Computed values

D023 MnPd3, no spin | DFT-PBEsol | computed band gap 0.00 eV
trigonal In8Te3Se3S2 [P3m1], +2.4% uniaxial strain along [1-100] | PBE+D3(BJ) | energy relative to the unstrained cell 2.609 meV/atom | uniaxial stress, positive in tension 1.131 GPa
Ta3W2Cr3N4 [P4mm], +2.4% biaxial strain in the (001) plane | DFT-r2SCAN | volume 11.6 Å³ per atom
trigonal W2Ag [P-3m1] | DFT-PBE | volume 16.5 Å³ per atom
cubic AgCu2Sb [F-43m] | DFT-PBEsol | density of states within about 0.2 eV of the Fermi level 0.334 states/eV per atom | mean Fermi velocity 6.274 10⁵ m/s
rhombohedral BaSrTi2O6 (BST50) [R3m], +1% biaxial strain in the (0001) plane | DFT-PBEsol | lattice constant a 5.629 Å | lattice constant c 13.62 Å | density 5.553 g/cm³ | mean distance to the nearest neighbour 2.061 Å | shortest distance from Sr to its first shell of neighbours 2.695 Å | longest distance from Sr to its first shell of neighbours 2.891 Å
L12 MnNi3 [Pm-3m] | DFT-PBE | density of states at the Fermi level 0.900 states/eV per atom | spin polarisation near the Fermi level -0.16 % | largest spin moment on one atom 3.252 μB [measured: ordered moment = 3.18 μB (for Mn, ordered alloy, average Mn moment)]
orthorhombic ZrTiO4 (zirconium titanate) [Pmn21], -1% biaxial strain in the (001) plane | DFT-PBE (remark: doubtful) | hole mass (harmonic mean over directions) 3.553 m_e
rhombohedral CrFe3O6 [R3], +2% biaxial strain in the (0001) plane | rigid-ion Morse (force field) | volume 9.8 Å³ per atom
W2MoO9 [P-3m1] | DFT-PBEsol (remark: doubtful: the gap is so narrow that the bands may be inverted) | hole mass (harmonic mean over directions) 1.681 m_e
antiperovskite Sc3InN [Pm-3m] | DFT (LDA) | volume 16.6 Å³ per atom [measured: volume = 17.60 Å³/atom (diffraction)]
cubic CuTe (copper(II) telluride) [F-43m] | DFT-r2SCAN | density 6.374 g/cm³ | mean distance to the nearest neighbour 2.529 Å | lattice constant a 5.840 Å | mean distance from the Te site to its 4 nearest neighbours 2.529 Å [measured: CuTe (Pmmn): density = 7.1 g/cm³]